{"compound": "PbZnSSe", "space_group": "Pmm2", "method": "PET-OMat-S (machine-learned potential)", "volume [Å³ per atom]": 26.7}
{"compound": "La2YLuO6", "space_group": "Pm", "system": "-0.8% biaxial strain in the (100) plane", "method": "PET-OMat-S (machine-learned potential)", "volume [Å³ per atom]": 14.8}
{"compound": "3R-MoS2", "space_group": "R3m", "measured": "MoS2 (2H, P63/mmc): hole mass = 0.8 m_e (in the basal plane, 20 K, ARPES)", "method": "vdW-DF-cx", "remark": "doubtful: the differences between the cells may be largely numerical noise or rounding", "hole effective mass (harmonic mean over directions) [m_e]": 0.693}
{"compound": "3R-copper indium oxide", "method": "SCAN", "conduction-band effective mass [m_e]": 0.50}
{"compound": "hexagonal ordered W0.5Mo0.5S2", "space_group": "P-6m2", "system": "+0.75% biaxial strain in the (0001) plane", "method": "optB88-vdW", "remark": "without LO-TO splitting", "top zone-centre optical mode [cm^-1]": 448}
{"compound": "rhombohedral La2PtGeO6", "space_group": "R-3", "method": "MACE-MPA-0 (machine-learned potential)", "volume [Å³ per atom]": 13.3}
{"compound": "SnCSi6", "space_group": "P-42m", "system": "-0.5% biaxial strain in the (001) plane", "method": "GFN1-xTB (tight binding)", "volume [Å³ per atom]": 19.6}
{"compound": "orthorhombic Fe2Co3Ni3", "space_group": "Pmmm", "method": "optB86b-vdW", "net magnetic moment μ [Bohr magnetons per atom]": 1.48}
{"compound": "Ti4PtAl7", "space_group": "Pmmm", "method": "PBE", "electronic density of states near the Fermi level (within about 0.4 eV) [states/eV per atom]": 0.572}
{"compound": "HfTe2 (hafnium ditelluride)", "system": "ultrathin sheet", "method": "LDA", "remark": "without LO-TO splitting", "top zone-centre optical mode [cm^-1]": 184}
{"compound": "orthorhombic In3NAs2", "space_group": "Imm2", "system": "+3% biaxial strain in the (001) plane", "method": "WC", "E_strain [meV/atom]": 9.948, "mean in-plane stress (negative in compression) [GPa]": 2.191}
{"compound": "tetragonal ordered Mg0.5Hg0.5Te", "space_group": "P4/mmm", "method": "MACE-MPA-0 (machine-learned potential)", "lowest optical phonon frequency at Γ (imaginary shown as negative) [cm^-1]": 33.49}
{"compound": "ε-silver vanadium oxide", "system": "-1.5% uniaxial strain along [001]", "measured": "unstrained Ag2V4O11 (C2/m): volume = 12.13 Å³/atom (diffraction)", "method": "MACE-MPA-0 (machine-learned potential)", "volume [Å³ per atom]": 12.9}
{"compound": "rhombohedral As2STe2", "space_group": "R3m", "method": "PET-OMAD-S+D3(BJ) (machine-learned potential)", "ΔEf [eV atom⁻¹]": -0.06}
{"compound": "hexagonal La2Tl", "space_group": "P63/mmc", "method": "PET-OMAD-S (machine-learned potential)", "ΔEf [eV atom⁻¹]": -0.37}
{"compound": "trigonal Al2ScN3", "space_group": "P3m1", "system": "+4.5% uniaxial strain along [1-100], other dimensions held", "method": "AM05", "hole effective mass (harmonic mean over directions) [m_e]": 2.689}
{"compound": "orthorhombic RbKSe3", "space_group": "Cmc21", "method": "r2SCAN", "density [g/cm3]": 3.681, "⟨dNN⟩ [Å]": 2.787, "lattice parameter a [Å]": 7.857, "b [Å]": 10.58, "lattice parameter c [Å]": 7.850, "average distance from the Se site to the atoms in its nearest-neighbour shell [Å]": 2.387}
{"compound": "orthorhombic ordered PdGe0.5Si0.5", "space_group": "Pmc21", "method": "SCAN", "remark": "doubtful: it includes the strain energy of another functional's geometry", "ΔEf [eV atom⁻¹]": -0.55}
{"compound": "hexagonal SiP2O7 (silicon pyrophosphate)", "space_group": "P63/m", "system": "+1.5% biaxial strain in the (0001) plane", "method": "PBEsol", "E_strain [meV/atom]": 1.741, "mean in-plane stress (negative in compression) [GPa]": 2.087}
{"compound": "rhombohedral LaScAl2O6", "space_group": "R32", "method": "GW (G0W0@PBE)", "theoretical smallest direct gap [eV]": 6.037}
{"compound": "orthorhombic TiVCo2Si2", "space_group": "Pmn21", "system": "+1.5% biaxial strain in the (001) plane", "method": "PBEsol", "electronic density of states near the Fermi level (within about 0.4 eV) [states/eV per atom]": 0.835}
{"compound": "MoSi2-type Cr2Al", "system": "+2% uniaxial strain along [110]", "method": "PBEsol", "remark": "without LO-TO splitting", "top zone-centre optical mode [cm^-1]": 397}
{"compound": "tetragonal GeHf5N8", "space_group": "I-4", "method": "PBE", "conduction-band effective mass [m_e]": 0.67}
{"compound": "Ta2WMoS8", "space_group": "Cm", "method": "r²SCAN+D3(BJ)", "volume [Å³ per atom]": 18.7}
{"compound": "Al3GaBi4", "space_group": "P-43m", "method": "PBEsol", "volume [Å³ per atom]": 31.9}
{"compound": "trigonal NbWSSe3", "space_group": "P3m1", "system": "+1% biaxial strain in the (0001) plane", "method": "r2SCAN", "electronic density of states near the Fermi level (within about 0.2 eV) [states/eV per atom]": 0.479}
{"compound": "orthorhombic ordered W0.5Mo0.5O3", "space_group": "Pmm2", "system": "+0.75% uniaxial strain along [001]", "method": "PBE+rVV10L+U", "remark": "doubtful", "conduction-band effective mass [m_e]": 0.26}
{"compound": "tetragonal LaFePtSi2", "space_group": "I-4m2", "method": "RPBE", "volume [Å³ per atom]": 17.6}
{"compound": "rhombohedral YSc4N5", "space_group": "R-3m", "method": "PBEsol", "lattice parameter a [Å]": 3.215, "lattice parameter c [Å]": 39.38, "density [g/cm3]": 4.789, "⟨dNN⟩ [Å]": 2.264, "smallest first-neighbour distance of yttrium [Å]": 2.355, "distance from Y to its farthest first-shell neighbor [Å]": 2.355}
{"compound": "SnBiGaSe4", "system": "ultrathin sheet", "method": "PBE", "⟨dNN⟩ [Å]": 2.818, "thickness excluding van der Waals radii [Å]": 10.15, "lattice parameter a [Å]": 4.052, "mean bond length between the Ga site and its 6 nearest neighbours [Å]": 2.761}
{"compound": "cubic perovskite yttrium orthoaluminate", "space_group": "Pm-3m", "measured": "YAlO3 (perovskite, Pnma): formation enthalpy = -1813.4 kJ/mol (298 K)", "method": "PBEsol", "remark": "doubtful: it includes the strain energy of another functional's geometry", "ΔEf [eV atom⁻¹]": -3.36}
{"compound": "rhombohedral CuNiTi2O6", "space_group": "R3", "method": "PBE", "ΔEf [eV atom⁻¹]": -2.03}